Computed values

PBE gives Ta2O5(010) [Pmmn, no. 59] (13.0-Å-thick slab) an ionization potential (IP) of 5.57 eV.

rSCAN gives an In-for-Si substitution (site 4 of 5) in ordered Si0.5Ge0.5 [Cm, no. 8] (1-in-15 replacement) (remark: doubtful) a calculated largest Eg near the Fermi energy of 0.629 eV. Experimentally, Si0.5Ge0.5 (alloy, amorphous) has an optical gap of 1.45 eV (film, hydrogenated a-Si,Ge:H, about 50 at.% Ge, glow discharge, Tauc plot).

PBEsol predicts that a neutral Ti vacancy (site 6 of 8) in Ti2SiGe [Pm] (32-atom cell) has a N(E) within ~0.4 eV of EF of 0.616 states/eV per atom.

PET-OMat-S (machine-learned potential) gives an I-for-Se substitution in NbSSe [P-6m2, no. 187] (1-in-8 replacement) (remark: doubtful: it includes the strain energy of another functional's geometry) a substitution energy of 0.16 eV.

rSCAN gives Cu(111) (12.6-Å-thick slab) a N(E) within ~0.2 eV of EF of 0.295 states/eV per atom.

PBEsol gives Cu2As(100) [P4/nmm, no. 129] (5.6-Å-thick slab) a mean nearest-neighbor separation of 2.391 Å, a film thickness measured between the outermost atomic centers of 3.962 Å and a minimum nearest-neighbour distance of 2.351 Å.

r2SCAN predicts that a Zr-for-Y substitution in YAlO3 [R32, no. 155] (1-in-8 replacement) has a total magnetization of the cell of 0.999 Bohr magnetons and a largest atomic spin magnetic moment of 0.517 Bohr magnetons.

PBEsol gives the (100) surface of ZrTiO4 [I-4m2] (7.8 Å film) an ionization potential (IP) of 6.82 eV.

PBEsol gives Fe2CoAl(110) [P4/mmm, no. 123] (7.7-Å-thick slab) a magnetization M of 1.51 Bohr magnetons per atom.

MACE-MPA-0 (machine-learned potential) predicts that hexagonal close-packed Ti(0001) (20.9-Å-thick slab) has a surface formation energy of 1.87 J/m2. In experiments on Ti (P63/mmc), the mean surface energy is 1.7 J/m².

PBEsol gives substitutional P in a sheet of C (1-in-32 replacement) a unit cell dimension a of 2.472 Å, a thickness excluding van der Waals radii of 1.256 Å, a ⟨dNN⟩ (dopant site, 3-fold coordination) of 1.751 Å and a relative variation of the area per atom of 1.059 %.

PBEsol predicts that ordered ZnSe0.5Te0.5(11-20) [R3m, no. 160] (6.2-Å-thick slab) has a mean nearest-neighbor separation of 2.446 Å, a film thickness measured between the outermost atomic centers of 4.688 Å and a minimum nearest-neighbour distance of 2.375 Å.

PBE gives PbSnSSe(11-20) [R3m, no. 160] (6.4-Å-thick slab) an ionization potential (IP) of 4.38 eV.

LDA gives TiMo(110) [C2/m, no. 12] (3.9-Å-thick slab) a surface formation energy of 2.57 J/m2.

r2SCAN gives HfSeTe [P3m1, no. 156] a N(E) within ~0.2 eV of EF of 0.137 states/eV per atom.

optB88-vdW gives TiSnS2Te2 [P3m1, no. 156] (remark: doubtful) a N(E) within ~0.4 eV of EF of 0.392 states/eV per atom.

PBE predicts that Ba4ZnCd3O4Se4 [Pm, no. 6] has a CBM effective mass of 0.28 mₑ.

PBEsol predicts that NaTl-type LiZn has a unit cell dimension a of 6.070 Å, a density ρ of 4.296 g/cm3, a mean nearest-neighbor separation of 2.628 Å and a minimum nearest-neighbour distance of 2.628 Å. In experiments on it, a = 6.209 Å.

r²SCAN+rVV10 predicts that a neutral vacancy on the O sublattice (site 1 of 3) in bilayer iridate Sr3Ir2O7 [Ccce, no. 68] (48-atom simulation cell, with respect to the elemental phases) (remark: doubtful: it includes the strain energy of another functional's geometry) has an energy of formation of 4.15 eV.

PET-MAD-S 1.6 (machine-learned potential) gives GaAlPSb(11-20) [R3m, no. 160] (6.1-Å-thick slab) a surface formation energy of 0.71 J/m2.

LDA gives MgCd3HgTe5 [Imm2, no. 44] a harmonic mean of the directional hole effective masses of 0.120 mₑ.

PBE gives ordered Cd0.5Zn0.5S(11-20) [R3m, no. 160] (4.0-Å-thick slab) a mean nearest-neighbor separation of 2.326 Å, a film thickness measured between the outermost atomic centers of 2.549 Å and a minimum nearest-neighbour distance of 2.267 Å.

PBEsol gives SnGeSe2S2 [C2, no. 5] a mixing energy relative to SnGeS4 and SnGeSe4 in the I-4 structure of 2.434 meV/atom.

r²SCAN+D3(BJ) predicts that a two-dimensional (2D) nanosheet of epsilon-GaTe (layer count 1) has an E_vac − E_CBM of 3.68 eV.

AM05 predicts that Y4Al2SnPbSi4 [P-1] has an E_form of -0.55 eV per atom.

LDA predicts that LaCe2Ir9 [R3m, no. 160] (remark: doubtful: the average over energy may be far from the value at the Fermi level itself, and can even change the other way) has a N(E) within ~0.4 eV of EF of 1.294 states/eV per atom.

GFN1-xTB (tight binding) predicts that TiMoS4 [P-6m2, no. 187] (remark: doubtful: it relaxed to a cell whose proportions differ from the given one's by over 8%) has a N(E) within ~0.4 eV of EF of 0.377 states/eV per atom, a polycrystalline shear modulus in the Voigt-Reuss-Hill approximation of 18.26 GPa, a VRH-averaged elastic modulus E of 49.28 GPa, a second-order elastic constant C11 of 138.7 GPa, a second-order elastic constant C12 of 49.47 GPa and a second-order elastic constant C13 of 15.44 GPa.

PBE predicts that La2YNbO7 [Ama2, no. 40] has a harmonic mean of the directional hole effective masses of 1.616 mₑ.

BLYP gives C15 Laves phase TaV2 a N(E) within ~0.4 eV of EF of 1.021 states/eV per atom.

PBE gives PtPdSi2 [Pmc21, no. 26] a N(E) within ~0.2 eV of EF of 0.248 states/eV per atom.

LDA predicts that a neutral P interstitial in cristobalite-type BPO4 (30-site supercell) has a total magnetization of the cell of 1 Bohr magnetons and a largest atomic spin magnetic moment of 0.306 Bohr magnetons.

r2SCAN gives a sheet of Cd4IBr5Cl2 a mean nearest-neighbor separation of 2.761 Å, a thickness excluding van der Waals radii of 3.419 Å, a unit cell dimension a of 7.993 Å, a unit cell dimension b of 13.89 Å, a mean bond length at the I site for 3-fold coordination of 2.956 Å and a mean bond length at the Br site for 3-fold coordination of 2.795 Å.